DFT results

| Crystal | Symmetry | Case | measured | Functional | Remark | Calculated bandgap energy [eV] |
|---|---|---|---|---|---|---|
| Na2TeO4 | Cmmm | - | - | DFT-HSE06 | - | 3.72 |
| Cs6Tl4Ca5Br20 | P1, No. 1 | - | - | DFT-HSE06 | - | 5.11 |
| NbRe | Pm-3m, No. 221 | - | NbRe (phase not stated): band gap 0 eV (a metal, no gap) | DFT-r2SCAN | - | 0.00 |
| Nd8Ti8O19Se9 | P4/mmm, No. 123 | - | - | DFT-r2SCAN | 4f levels left out | 0.54 |
| SbF3 | Pmmn, No. 59 | - | SbF3 (Ama2): optical gap 4.3 eV (UV-vis-NIR absorption edge) | HSE06+D3 | - | 5.98 |
| Ba3CaIr2O9 | P-3m1, No. 164 | - | - | DFT-r2SCAN | - | 0.00 |
| MgIn2SnP4 | I-4, No. 82 | - | - | G0W0 with spin-orbit coupling | - | 1.70 |
| CsTl2BiF6 | Pmmm, No. 47 | - | - | DFT-HSE06 | - | 3.94 |
| H2Si2O3 | P6mm, No. 183 | - | - | DFT-HSE06 | - | 8.06 |
| alpha-Mg2P2O7 | P21/c | - | - | DFT-r2SCAN | - | 6.12 |
| IrSbAs | P21/c | start: r²SCAN | IrSbAs (phase not stated): band gap 0.4 eV (ceramic, thermal gap, approximate, from data up to 800 K, resistivity vs temperature) | GW (G0W0 from r2SCAN) | - | 1.31 |
| Au2Sn | Pnma, No. 62 | - | - | DFT-r2SCAN | - | 0.00 |